{"compound": "NiCuAl2", "space_group": "P4/mmm", "method": "SevenNet-0 (machine-learned potential)", "remark": "doubtful: it relaxed to a cell whose proportions differ from the given one's by over 8%", "second-order elastic constant C44 [GPa]": 43.73, "polycrystalline Poisson's ratio ν (Hill average)": 0.420, "longitudinal sound speed in the polycrystalline material [km s⁻¹]": 5.683, "transverse sound velocity vt of the polycrystalline aggregate [km s⁻¹]": 2.114, "θD from elastic constants [K]": 305.4}
{"compound": "FeCo2Ni", "space_group": "#99", "method": "PET-OMat-S (machine-learned potential)", "second-order elastic constant C44 [GPa]": 112.2, "polycrystalline Poisson's ratio ν (Hill average)": 0.291, "longitudinal sound speed in the polycrystalline material [km s⁻¹]": 5.576, "transverse sound velocity vt of the polycrystalline aggregate [km s⁻¹]": 3.029, "θD from elastic constants [K]": 452.0}
{"compound": "CoAg2", "space_group": "#164", "method": "EAM (force field)", "remark": "not the ground state", "second-order elastic constant C44 [GPa]": 40.61, "polycrystalline Poisson's ratio ν (Hill average)": 0.342, "longitudinal sound speed in the polycrystalline material [km s⁻¹]": 4.412, "transverse sound velocity vt of the polycrystalline aggregate [km s⁻¹]": 2.163, "θD from elastic constants [K]": 292.1}
{"compound": "Hf2Fe4InAs", "space_group": "#166", "method": "MACE-MPA-0 (machine-learned potential)", "second-order elastic constant C44 [GPa]": 45.48}
{"compound": "Cd2Sn2SeTe3", "space_group": "P4/mmm", "method": "MACE-MPA-0 (machine-learned potential)", "second-order elastic constant C44 [GPa]": 14.51}
{"compound": "TiW3C2N2", "space_group": "#156", "method": "PET-OMAD-S (machine-learned potential)", "second-order elastic constant C44 [GPa]": 179.0, "polycrystalline Poisson's ratio ν (Hill average)": 0.245, "longitudinal sound speed in the polycrystalline material [km s⁻¹]": 6.644, "transverse sound velocity vt of the polycrystalline aggregate [km s⁻¹]": 3.859, "θD from elastic constants [K]": 589.5}
{"compound": "Fe2CoNi", "space_group": "#160", "method": "EAM (force field)", "second-order elastic constant C44 [GPa]": 40.60, "polycrystalline Poisson's ratio ν (Hill average)": 0.354, "longitudinal sound speed in the polycrystalline material [km s⁻¹]": 4.876, "transverse sound velocity vt of the polycrystalline aggregate [km s⁻¹]": 2.319, "θD from elastic constants [K]": 345.8}
{"compound": "TiTa2C2Si", "space_group": "#164", "method": "MACE-MPA-0 (machine-learned potential)", "second-order elastic constant C44 [GPa]": 36.99, "polycrystalline Poisson's ratio ν (Hill average)": 0.350, "longitudinal sound speed in the polycrystalline material [km s⁻¹]": 5.156, "transverse sound velocity vt of the polycrystalline aggregate [km s⁻¹]": 2.478, "θD from elastic constants [K]": 355.5}
{"compound": "face-centered cubic gold", "method": "DFT (LDA)", "second-order elastic constant C44 [GPa]": 37.23, "polycrystalline Poisson's ratio ν (Hill average)": 0.438, "longitudinal sound speed in the polycrystalline material [km s⁻¹]": 3.400, "transverse sound velocity vt of the polycrystalline aggregate [km s⁻¹]": 1.130, "θD from elastic constants [K]": 149.9, "observed": "C44 = 41.5 GPa (fcc, single crystal, 298 K, adiabatic), Poisson's ratio = 0.42, longitudinal speed of sound = 3.25 km/s, transverse speed of sound = 1190 m/s, or 1.19 km/s (fcc), Debye temperature = 165 K (fcc, 0 K, calorimetric)"}
{"compound": "hexagonal cadmium telluride", "space_group": "#186", "method": "MACE-MPA-0 (machine-learned potential)", "second-order elastic constant C44 [GPa]": 9.92, "polycrystalline Poisson's ratio ν (Hill average)": 0.342, "longitudinal sound speed in the polycrystalline material [km s⁻¹]": 3.002, "transverse sound velocity vt of the polycrystalline aggregate [km s⁻¹]": 1.472, "θD from elastic constants [K]": 147.9, "observed": "CdTe (cubic, F-43m): Debye temperature = 162 K (300 K); CdTe (zincblende, F-43m): Poisson's ratio = 0.41, longitudinal speed of sound = 3.4 km/s (300 K), transverse speed of sound = 1.7 km/s (300 K)"}
{"compound": "Sc2InAlO6", "space_group": "#187", "method": "SevenNet-l3i5 (machine-learned potential)", "second-order elastic constant C44 [GPa]": 79.28}
{"compound": "Na3LiS4", "space_group": "#164", "method": "SevenNet-l3i5+D3(BJ) (machine-learned potential)", "second-order elastic constant C44 [GPa]": 10.75, "polycrystalline Poisson's ratio ν (Hill average)": 0.328, "longitudinal sound speed in the polycrystalline material [km s⁻¹]": 4.606, "transverse sound velocity vt of the polycrystalline aggregate [km s⁻¹]": 2.330, "θD from elastic constants [K]": 289.4}
{"compound": "ZrFe6Si6", "space_group": "#191", "method": "PET-OMat-S (machine-learned potential)", "remark": "not the ground state", "second-order elastic constant C44 [GPa]": 105.1, "polycrystalline Poisson's ratio ν (Hill average)": 0.286, "longitudinal sound speed in the polycrystalline material [km s⁻¹]": 7.032, "transverse sound velocity vt of the polycrystalline aggregate [km s⁻¹]": 3.852, "θD from elastic constants [K]": 553.3}
{"compound": "In2TeP", "space_group": "#166", "method": "SevenNet-0 (machine-learned potential)", "second-order elastic constant C44 [GPa]": 23.96, "polycrystalline Poisson's ratio ν (Hill average)": 0.287, "longitudinal sound speed in the polycrystalline material [km s⁻¹]": 3.499, "transverse sound velocity vt of the polycrystalline aggregate [km s⁻¹]": 1.914, "θD from elastic constants [K]": 214.5}
{"compound": "CaScSi", "space_group": "#129", "method": "MACE-MPA-0 (machine-learned potential)", "second-order elastic constant C44 [GPa]": 32.06, "polycrystalline Poisson's ratio ν (Hill average)": 0.236, "longitudinal sound speed in the polycrystalline material [km s⁻¹]": 5.718, "transverse sound velocity vt of the polycrystalline aggregate [km s⁻¹]": 3.361, "θD from elastic constants [K]": 383.2}
{"compound": "Ti2AgIn", "space_group": "#99", "method": "PET-OMat-S (machine-learned potential)", "remark": "doubtful: the cell is unstable against strain in DFT", "second-order elastic constant C44 [GPa]": 60.70, "polycrystalline Poisson's ratio ν (Hill average)": 0.356}
{"compound": "CuFeSn2O6", "space_group": "#146", "method": "rigid-ion Morse (force field)", "second-order elastic constant C44 [GPa]": 63.15, "polycrystalline Poisson's ratio ν (Hill average)": 0.269, "longitudinal sound speed in the polycrystalline material [km s⁻¹]": 5.935, "transverse sound velocity vt of the polycrystalline aggregate [km s⁻¹]": 3.336, "θD from elastic constants [K]": 500.0}
{"compound": "W4CoAg", "space_group": "R-3m", "method": "EAM (force field)", "remark": "doubtful: it relaxed to a cell whose proportions differ from the given one's by over 8%", "second-order elastic constant C44 [GPa]": 46.83, "polycrystalline Poisson's ratio ν (Hill average)": 0.380, "longitudinal sound speed in the polycrystalline material [km s⁻¹]": 4.562, "transverse sound velocity vt of the polycrystalline aggregate [km s⁻¹]": 2.008, "θD from elastic constants [K]": 260.8}
{"compound": "Pt", "space_group": "Fm-3m", "method": "SCAN", "second-order elastic constant C44 [GPa]": 33.42, "polycrystalline Poisson's ratio ν (Hill average)": 0.443, "longitudinal sound speed in the polycrystalline material [km s⁻¹]": 3.954, "transverse sound velocity vt of the polycrystalline aggregate [km s⁻¹]": 1.268, "θD from elastic constants [K]": 175.1, "observed": "C44 = 73.4 GPa (single crystal, 300 K, inelastic X-ray scattering), Poisson's ratio = 0.39 (298 K, annealed), longitudinal speed of sound = 3.96 km/s (298 K), transverse speed of sound = 1.67 km/s (polycrystal, 293 K), Debye temperature = 240 K (fcc)"}
{"compound": "rock-salt hafnium nitride", "space_group": "#225", "method": "optB88-vdW", "second-order elastic constant C44 [GPa]": 112.9, "polycrystalline Poisson's ratio ν (Hill average)": 0.262, "longitudinal sound speed in the polycrystalline material [km s⁻¹]": 5.922, "transverse sound velocity vt of the polycrystalline aggregate [km s⁻¹]": 3.365, "θD from elastic constants [K]": 490.0, "observed": "C44 = 150 GPa (rock salt), Poisson's ratio = 0.25 (cubic), Debye temperature = 291 K (NaCl type, 298 K, diffraction, X-ray Debye-Waller factors)"}
{"compound": "NbSiC2", "space_group": "#160", "method": "PET-OMAD-S (machine-learned potential)", "second-order elastic constant C44 [GPa]": 45.25}
{"compound": "SiGe", "space_group": "#164", "method": "DFT-PBE", "second-order elastic constant C44 [GPa]": 43.37, "polycrystalline Poisson's ratio ν (Hill average)": 0.206, "theoretical Vickers hardness (Hv, empirical model) [GPa]": 8.141, "longitudinal sound speed in the polycrystalline material [km s⁻¹]": 6.185, "transverse sound velocity vt of the polycrystalline aggregate [km s⁻¹]": 3.762, "θD from elastic constants [K]": 441.9}
{"compound": "GaAlBP3", "space_group": "#156", "method": "PET-MAD-S 1.6 (machine-learned potential)", "second-order elastic constant C44 [GPa]": 60.46}
{"compound": "Ag2In3", "space_group": "#164", "method": "PET-OMat-S (machine-learned potential)", "second-order elastic constant C44 [GPa]": 6.19}
{"compound": "FeHI", "space_group": "#194", "method": "SevenNet-0 (machine-learned potential)", "remark": "not the ground state; doubtful: it relaxed to a cell whose proportions differ from the given one's by over 8%", "second-order elastic constant C44 [GPa]": 16.60}
{"compound": "ScGaAl2Se6", "space_group": "#146", "method": "MACE-MPA-0 (machine-learned potential)", "second-order elastic constant C44 [GPa]": 22.94, "polycrystalline Poisson's ratio ν (Hill average)": 0.328, "longitudinal sound speed in the polycrystalline material [km s⁻¹]": 4.516, "transverse sound velocity vt of the polycrystalline aggregate [km s⁻¹]": 2.285, "θD from elastic constants [K]": 272.0}
{"compound": "zinc metasilicate", "space_group": "#155", "method": "SevenNet-0 (machine-learned potential)", "second-order elastic constant C44 [GPa]": 67.70}
{"compound": "TaAlN2", "space_group": "#174", "method": "PET-OMat-S (machine-learned potential)", "second-order elastic constant C44 [GPa]": 0.60}
{"compound": "SnCSi6", "space_group": "#160", "method": "GFN1-xTB (tight binding)", "second-order elastic constant C44 [GPa]": 27.28, "polycrystalline Poisson's ratio ν (Hill average)": 0.355, "theoretical Vickers hardness (Hv, empirical model) [GPa]": 4.729, "longitudinal sound speed in the polycrystalline material [km s⁻¹]": 6.658, "transverse sound velocity vt of the polycrystalline aggregate [km s⁻¹]": 3.157, "θD from elastic constants [K]": 391.1}
{"compound": "In2GaAs3", "space_group": "I-4m2", "method": "DFT-PBEsol", "second-order elastic constant C44 [GPa]": 39.59, "polycrystalline Poisson's ratio ν (Hill average)": 0.282, "theoretical Vickers hardness (Hv, empirical model) [GPa]": 4.568, "longitudinal sound speed in the polycrystalline material [km s⁻¹]": 4.252, "transverse sound velocity vt of the polycrystalline aggregate [km s⁻¹]": 2.343, "θD from elastic constants [K]": 261.3}
{"compound": "ScInN2", "space_group": "R-3m", "method": "MACE-MPA-0 (machine-learned potential)", "second-order elastic constant C44 [GPa]": 77.27}
{"compound": "CaSrTa2O6", "space_group": "#123", "method": "MACE-MPA-0 (machine-learned potential)", "second-order elastic constant C44 [GPa]": 32.48, "polycrystalline Poisson's ratio ν (Hill average)": 0.353, "longitudinal sound speed in the polycrystalline material [km s⁻¹]": 6.049, "transverse sound velocity vt of the polycrystalline aggregate [km s⁻¹]": 2.881, "θD from elastic constants [K]": 408.4}